Task: estimate the DFT-PBE result for hexagonal Co₄GeMg (space group No. 187) (under an applied pressure of 15 GPa).
Answer: ΔV/V -8.140 %

Task: estimate the DFT-PBEsol result for rock-salt scandium bismuthide.
Answer: E_f -0.73 eV/atom

Q: What does HSE06@PBE give for wurtzite GeSi (space group No. 186)?
A: The theoretical Eg is 0.97 eV.
As measured, Si0.5Ge0.5 (alloy, amorphous) has an optical gap of 1.43 eV (film, hydrogenated a-Si,Ge:H, about 50 at.% Ge, magnetron sputtered, Tauc plot).

Task: estimate the DFT-PBEsol result for orthorhombic cadmium selenite (space group No. 62) ((010)-plane biaxial strain: +2.4%).
Answer: atomic volume 13.7 Å³ per atom
As measured, unstrained CdSeO3 (Pnma) has a volume of 13.43 Å³/atom (298 K, diffraction).

Task: estimate the DFT-r2SCAN result for hexagonal C₂HfSi (space group No. 186).
Answer: theoretical smallest direct gap 1.382 eV

Q: What does DFT-PBEsol give for rhombohedral Be₂S₃Se₂Zn₃ (space group No. 160)?
A: The length of lattice vector a is 3.720 angstrom, the lattice parameter c is 46.01 angstrom, the theoretical density is 4.231 g/cc, the mean nearest-neighbor separation is 2.261 angstrom, the d_min(S–first shell) is 2.228 angstrom and the maximum first-shell bond length around sulfur is 2.319 angstrom.

Q: What does PW91 give for monoclinic AlB₂N₃ (space group No. 8) ([010], [100] shear strain component = +3.6%)?
A: The theoretical smallest direct gap is 3.242 eV.

Q: What does MACE-MPA-0 (machine-learned potential) give for tetragonal CdLi₂SiTe₄ (space group No. 82)?
A: The atomic volume is 31.7 Å³ per atom.

Q: What does optB88-vdW give for orthorhombic Br₂Cl₃Rb₅ (space group No. 71) ((001)-plane biaxial strain: -0.5%) (remark: doubtful)?
A: The hole effective mass mh* harmonically averaged over directions is 1.886 m_e.

Task: estimate the DFT-PBE result for tetragonal GeNiPtSi (space group No. 99) ((010)-plane biaxial strain: +3%).
Answer: electronic density of states near the Fermi level (within about 0.2 eV) 0.311 states/eV per atom, elastic strain energy 10.30 meV/atom and mean in-plane stress (negative in compression) 3.717 GPa

Task: estimate the PET-OMat-S (machine-learned potential) result for InBNP (space group P3m1).
Answer: lowest zone-center optical phonon frequency (negative if imaginary) 126.2 cm⁻¹

Q: What does PET-MAD-S 1.6+D3(BJ) (machine-learned potential) give for trigonal Ga₄S₂SeTe (space group No. 156) (ε_biax = -3% in the (0001) plane, all other strains zero) (remark: without LO-TO splitting)?
A: The highest Γ-point phonon frequency is 357 cm⁻¹.

Task: estimate the DFT-HSE06 result for Zr2I3Br3 (space group Pm).
Answer: theoretical Eg 0.00 eV

Task: estimate the PET-OMat-S (machine-learned potential) result for cubic Co₂GeV (space group No. 225).
Answer: atomic volume 12.0 Å³ per atom

Q: What does DFT-PBE give for orthorhombic BiCu₆In (space group No. 25) (ε_biax = +3.6% in the (001) plane, all other strains zero)?
A: The mean nearest-neighbor separation is 2.651 angstrom, the d_min(In–first shell) is 2.867 angstrom and the maximum first-shell bond length around indium is 3.018 angstrom.

Task: estimate the GFN1-xTB (tight binding) result for trigonal Ge₅Si₇ (space group No. 156).
Answer: shear modulus (VRH average) 38.52 GPa, Young's modulus E in the Hill approximation 99.14 GPa, C11 135.8 GPa, C12 54.26 GPa, C13 40.80 GPa and C33 154.7 GPa

Q: What does DFT-r2SCAN give for trigonal Cu₂Li (space group No. 164) (lattice fixed to that of LiAg₂) (remark: without LO-TO splitting)?
A: The highest Γ-point phonon frequency is 161 cm⁻¹.

Task: estimate the DFT-PBE result for Sc2In2AlGaN6 (space group Pm) (+1% biaxial strain in the (010) plane).
Answer: theoretical smallest direct gap 1.564 eV

Q: What does DFT (LDA) give for YAlN2 (space group P3m1)?
A: The theoretical Eg is 1.72 eV.

Q: What does DFT-r2SCAN give for hexagonal silicon carbide (space group No. 186) (input structure: variant 1 in space group P63mc)?
A: The theoretical smallest direct gap is 3.513 eV.
Measurements on SiC (3C, F-43m) find a smallest direct gap of 6.0 eV (298 K).

Q: What does DFT (LDA) give for trigonal MoSSe (space group No. 156) ((0001)-plane biaxial strain: +1.5%)?
A: The theoretical Eg is 0.40 eV.
When MoSSe (P3m1) is measured, the optical gap is 1.68 eV (film, 1 layer, photoluminescence).

Task: estimate the PET-MAD-S 1.6 (machine-learned potential) result for Ca2AgPb (space group Amm2).
Answer: E_f -0.49 eV/atom

Task: estimate the CHGNet 0.3.0 (machine-learned potential) result for wurtzite HgS (space group P63mc) (remark: without LO-TO splitting).
Answer: highest Γ-point phonon frequency 299 cm⁻¹
In the lab, HgS (P3121) shows a highest zone-centre phonon of 342 cm⁻¹ (Raman and infrared spectroscopy).

Task: estimate the DFT-PBEsol result for orthorhombic AlInPSb (space group No. 25).
Answer: bulk modulus B0 60 GPa